Formula, Space group, System, Theory, Theoretical electronic band gap [eV], experiment
α-TiY2O5, -, -, HSE06, 5.26, -
intermetallic Mo3Tc2, R-3m, -, r2SCAN+rVV10, 0.00, -
intermetallic Ca3Ag4Pb2, P-6m2, -, r²SCAN, 0.00, -
CsPd5BiS2, P4/mmm, -, GGA-PBEsol, 0.00, -
strontium iodide, Pnma, -, HSE06, 4.70, -
Mg4P2Te, I-4m2, -, HSE06, 2.52, -
rubidium hexafluorosilicate, Fm-3m, -, HSE06, 9.59, -
KSbO2, C2/c, -, HSE06, 2.79, -
magnesium zinc tantalum oxide Mg3ZnTa2O9, P3c1, -, HSE06, 5.45, -
mercurous sulfate, P2/c, -, G0W0 with spin-orbit coupling, 3.99, -
KPt5C11N11, C2, -, HSE06, 4.20, -
3C-gallium phosphide, -, -, DD-RSH-CAM with spin-orbit coupling, 2.29, "band gap = 2.3 eV (zinc-blende, indirect)"
KNa2PO4, P-1, -, HSE06, 6.23, -
scandium lead nitride Sc3PbN, Pm-3m, -, r²SCAN, 0.00, -
beryllium silicate, R-3, -, r²SCAN, 6.73, "band gap = 8.5 eV (single crystal, 300 K, estimate from VUV reflection and luminescence excitation spectra)"
PbFCl-type lanthanum fluorosulfide, -, -, DD-r2SCANH with spin-orbit coupling, 2.97, band gap = 2.8 eV (optical absorption edge)
β-AgI, P63mc, -, HSE06, 2.53, band gap = 2.8 eV
LuInF6, R-3, -, HSE06, 7.95, -
rhenium sulfide selenide, P-1, start: r²SCAN, GW (G₀W₀@r2SCAN), 1.62, "ReSeS (alloy, P-1): optical gap = 1.39 eV (exciton peak in optical absorption)"
aluminum tungsten oxide AlWO4, C2/m, -, HSE06, 2.34, -
intermetallic Mn2Cu4InSn, R-3m, -, r²SCAN, 0.00, -
CsMg2BiTe, I4mm, -, HSE06, 1.92, -
intermetallic HfTc2Al, Fm-3m, -, GGA-PBEsol, 0.00, -
lutetium chromium selenide LuCrSe3, R3c, -, HSE06, 0.64, -
GaF3, R-3c, -, r²SCAN, 6.14, band gap = 9.8 eV
PdTe5Se3, P3m1, -, r2SCAN+rVV10, 0.00, -
aluminum hydride, P6_3/mmc, -, HSE06+D3, 2.64, "AlH3 (R-3c): optical gap = 3.72 eV (powder, UV-vis diffuse reflectance absorption edge)"
ThNbN3, R3c, -, HSE06, 2.70, -
Bi2O2CN2, Cmce, -, HSE06, 2.64, -
SnWO4, P2/c, -, r²SCAN, 2.40, "SnWO4 (β (cubic), P213): band gap = 2.7 eV (direct, approximate)"
2H-PbI2, P-3m1, -, HSE06, 2.91, "band gap = 2.3 eV (hexagonal, 300 K, direct)"
YBa2AsO6, Fm-3m, -, GGA-PBEsol, 3.53, -